Calculated properties

α-Fe2O3 [R-3c] by r2SCAN -> shear modulus of a randomly oriented polycrystal 87.3 GPa, E_iso 230 GPa, ν_iso 0.318, elastic stiffness coefficient c11 351 GPa, elastic stiffness coefficient c12 167 GPa, elastic stiffness coefficient c13 140 GPa; vs observed: shear modulus 91 GPa (hematite, 298 K), Young's modulus 275 GPa (hematite), Poisson's ratio 0.308 (hematite, polycrystal, 298 K, ultrasonic interferometry), C11 355.9 GPa (single crystal, 298 K, ultrasonic)
La3CuO2S3 [Pnma] by HSE06 -> calculated smallest valence-to-conduction band separation at the same k-point 1.86 eV
Sc5Sn3 [P63/mcm] by RPBE -> V/N 24.3 Å³/atom; vs observed: volume 22.85 Å³/atom (diffraction)
B1 CaTe by LAK -> lattice parameter a 6.454 angstrom; vs observed: a = 6.348 Å (rock-salt)